[r²SCAN] orthorhombic MoTaN2 (space group Pmma, No. 51): average volume per atom = 10.4 A^3/atom
[GGA-PBEsol] tetragonal AlScCu2S4 (space group I-42m, No. 121) (remark: without LO-TO splitting): top zone-centre optical mode = 430 cm⁻¹
[MACE-MPA-0 (machine-learned potential)] B7N5As2 (space group I-4m2) (remark: doubtful: it relaxed to a cell whose proportions differ from the given one's by over 8%): lowest ω_opt(Γ) (< 0 if imaginary) = 123.3 cm⁻¹
[SevenNet-0 (machine-learned potential)] cubic In2Ir (space group Fm-3m, No. 225): Voigt–Reuss–Hill shear modulus = 15.74 GPa, E_Hill = 44.64 GPa, elastic stiffness c11 = 107.9 GPa, elastic stiffness c12 = 81.37 GPa, elastic stiffness c44 = 17.64 GPa, ν (Hill average) = 0.417
[r²SCAN] tetragonal TaS4 (space group P4/mcc, No. 124): elastic stiffness c33 = 188.8 GPa, elastic stiffness c44 = 45.31 GPa, ν (Hill average) = 0.201, speed of sound (longitudinal, polycrystalline) = 5.357 km s⁻¹, shear sound speed (polycrystalline) = 3.276 km s⁻¹, elastic Debye temperature θ_D = 404.6 K
[r²SCAN+SOC] antiperovskite Sc3InN (space group Pm-3m): average volume per atom = 17.7 A^3/atom; vs lab value: volume = 17.60 Å³/atom (diffraction)
[MS1] hexagonal ZnBaBO3F (space group P-6, No. 174): ΔE_f = -2.65 eV per atom
[r²SCAN+SOC] CuAuSn (space group I4/mmm), +4.5% uniaxial strain along [110] (remark: doubtful): strain energy per atom = 6.992 meV/atom
[M11-L] trigonal Al5ScN6 (space group P3m1, No. 156): harmonic average of the effective mass of holes over crystal directions = 1.651 m_e
[HSE06+D3(BJ)] monoclinic Al4GaInTe6 (space group Cm, No. 8): incompressibility = 28 GPa
[DFT-LDA] monoclinic RuWMo2CN (space group C2, No. 5): average DOS within approximately ±0.4 eV of the Fermi level = 0.661 states/eV per atom
[DFT-LDA] tetragonal TlMgRbF4 (space group I4mm, No. 107), (001) in-plane biaxial strain of -1.2%: calculated minimum vertical band gap = 3.845 eV